First-principles data

With MACE-MPA-0+D3(BJ) (machine-learned potential), we obtain for AlInO3 (C2/m, no. 12) a volume of 12.0 A^3/atom.
With MACE-MPA-0 (machine-learned potential), we obtain for Ba2ScGaO4F2 (I4/mmm) (+1% biaxial strain in the (110) plane) a volume of 14.4 A^3/atom.
With PBE, we obtain for tantalum(V) oxide (Pmm2, no. 25) a volume of 12.8 A^3/atom. When Ta2O5 (Pmmm) is measured, the volume is 12.73 Å³/atom (diffraction).
Calculations on N8Sc7Y (Cmmm, no. 65) with SevenNet-0 (machine-learned potential) yield a volume of 11.9 A^3/atom.
Calculations on GaInNSb (R3m, no. 160) (under biaxial strain of +1.6% in the (10-10) plane) with PBE yield a volume of 22.8 A^3/atom.
With GFN1-xTB (tight binding), we obtain for zirconium(IV) sulfide (Pa-3, no. 205) a volume of 20.8 A^3/atom.
With EAM (force field), we obtain for NiPdPt2 (Pmmm, no. 47) (ε_[010] = -1.2%, uniaxial) a volume of 13.8 A^3/atom.
Calculations on Cd3Hg2Te5 (R3m, no. 160) (under biaxial strain of +1% in the (100) plane) with Stillinger-Weber (force field) yield a volume of 34.3 A^3/atom.
With r2SCAN, we obtain for O6Ru2SrTi (P4/mmm, no. 123) a volume of 11.6 A^3/atom.
With PBEsol, we obtain for cubic BaSnO3 (Pm-3m) a volume of 14.7 A^3/atom. In the lab, it shows a volume of 13.87 Å³/atom (diffraction).
With PBEsol, we obtain for CsF6KSi (F-43m, no. 216) (ε_[110] = +1.5%, uniaxial) a volume of 17.4 A^3/atom.
Calculations on CaHf2O6Sr (Fm-3m, no. 225) with SCAN yield a volume of 13.5 A^3/atom.
With PBEsol, we obtain for AlBiO3 (R3m, no. 160) (under biaxial strain of -1.2% in the (0001) plane) a volume of 10.8 A^3/atom.
With PET-OMat-S (machine-learned potential), we obtain for Mn2O8WZr (Amm2, no. 38) a volume of 13.9 A^3/atom.
Calculations on K4AgAuBi2 (C2/m) (-0.5% biaxial strain in the (100) plane) with PBE+D3(BJ) yield a volume of 34.0 A^3/atom.
Calculations on BaCa2O9Ti3 (Cmmm, no. 65) with SevenNet-0 (machine-learned potential) yield a volume of 12.2 A^3/atom.
Calculations on HfN3TiZr (Imm2, no. 44) (ε_[100] = +1.6%, uniaxial) with PET-OMAD-S (machine-learned potential) yield a volume of 11.0 A^3/atom.
With PBEsol, we obtain for Cd8S3Te5 (P3m1, no. 156) (ε_[0001] = +2%, uniaxial) a volume of 30.7 A^3/atom.
With PBE, we obtain for Al2As2GaP (I-4m2, no. 119) a volume of 22.7 A^3/atom.
With r2SCAN, we obtain for In2S2Te (I4/mmm) a volume of 23.9 A^3/atom.
Calculations on Bi2NbTe3 (P-3m1, no. 164) with rev-vdW-DF2 (remark: doubtful: it relaxed to a cell whose proportions differ from the given one's by over 8%) yield a volume of 31.0 A^3/atom.
With PBEsol, we obtain for GaLa4LiO8 (C2/m, no. 12) a volume of 13.1 A^3/atom.
Calculations on CoHfNiSi2 (I-4m2, no. 119) (under biaxial strain of -1.6% in the (001) plane) with PBEsol yield a volume of 12.9 A^3/atom.
With PBEsol, we obtain for In2GaAs3 (I-4m2) a volume of 26.3 A^3/atom.